crystal  space group  case  theory  remark  result  experiment
RbLiHgS2 (rubidium lithium mercury sulfide)  I-4m2  light: 450, lifetime: 1, gap: G0W0, bands: semilocal  G₀W₀@r2SCAN, with r2SCAN's spin-orbit correction  -  computed band-gap energy (Eg) in the PV cell 2.49 eV  -
KSrP3O9  P-1  -  r2SCAN+rVV10  -  formation energy per atom -2.67 eV per atom  -
AgNbF6 (silver niobium fluoride)  R-3  -  r2SCAN+rVV10  -  formation energy per atom -2.86 eV per atom  -
GdCoAl4 intermetallic  Pmma  (012) slab  r2SCAN  -  WF 4.20 eV  -
Mg2Sc3CrS8 (magnesium scandium chromium sulfide)  R-3m  -  HSE06  -  computed Eg^dir 2.79 eV  -
ScV3O9 (scandium vanadium oxide)  C2/c  -  r2SCAN+U  -  density ρ 2.65 g/cm³; energy relative to the most stable decomposition products -2 meV per atom  -
cubic ZnZrF6  -  -  r2SCAN  -  mean atomic volume 16.3 A^3/atom  -
KMn2N2  I4/mmm  -  r2SCAN  the magnetic order is undecided  magnetic moment per atom 0.00 Bohr magnetons per atom  -
MgTiF6 (magnesium titanium fluoride)  R-3  -  r2SCAN  -  magnetic moment per atom 0.00 Bohr magnetons per atom  -
Hf3V2Ge3 (hafnium vanadium germanide)  P63/mcm  -  r2SCAN  -  highest magnetic moment on any atom 1.36 Bohr magnetons; Js 0.00 T; spin polarization ratio at the Fermi energy (absolute value) 0.00 %; ferromagnetic stabilization energy relative to the lowest competing magnetic order -87 meV per magnetic atom  -
MnCo3B4 (manganese cobalt boride)  Pm  -  r2SCAN  -  mean atomic volume 7.8 A^3/atom  -
Ag3F5 (silver fluoride)  P21/m  -  r2SCAN  -  density ρ 6.10 g/cm³; energy relative to the most stable decomposition products 32 meV per atom; cohesion energy 2.87 eV per atom  -
BaIn6 intermetallic  Cmmm  (100) slab  r2SCAN  -  WF 3.70 eV  -
Sr2Ga3 intermetallic  Immm  -  r2SCAN  -  bulk modulus B 40 GPa  -
beta-NaFeO2-type MgSnN2  -  -  HSE06  -  computed VBM–CBM gap 2.27 eV  MgSnN2 (alloy, Fm-3m): band gap = 2.3 eV
Li6NBr3  P21/c  -  r2SCAN  -  formation energy per atom -1.23 eV per atom  -